Q: What does PBEsol give for a clinopyroxene MgGeO3(001) slab [C2/c, monoclinic] (film 10.2 angstroms in thickness)?
A: The calculated band gap is 2.58 eV.
In experiments on bulk MgGeO3 (Pbca), the optical gap is 5.68 eV (polycrystal, 295 K, diffuse reflectance).

Q: What does r2SCAN+rVV10 give for a P-for-O substitution (2-fold site) in Al2O3 [Pnnm, orthorhombic] (with 8.33% phosphorus)?
A: The calculated gap between filled and empty levels is 1.338 eV.

Q: What does PBE give for a Li2AgSn(110) slab [F-43m, cubic] (film 9.3 angstroms in thickness)?
A: The density of states within about 0.2 eV of the Fermi level is 0.401 states/eV per atom.

Task: estimate the r2SCAN result for HfAl3 [Fmmm].
Answer: density of states within about 0.4 eV of the Fermi level 0.278 states/eV per atom